compound	space group	lab value	method	calculated band gap [eV]
CdCu2SiSeS3	No. 8	-	HSE06	2.09
magnesium zinc phosphide MgZn2P2	No. 164	-	HSE06	1.24
LaAsTe	No. 62	-	r2SCANh	0.54
strontium manganese oxide Sr5Mn5O13	No. 83	-	HSE06	2.19
zinc aluminum telluride Zn3Al2Te6	No. 5	-	G0W0 with spin-orbit coupling	2.48
K2SiTe4	No. 14	-	HSEsol	2.22
copper indium molybdenum oxide CuInMo2O8	No. 15	-	r2SCAN	0.54
rubidium tin chloride Rb2SnCl6	No. 225	optical gap 4.42 eV (powder, diffuse reflectance)	HSE06	3.80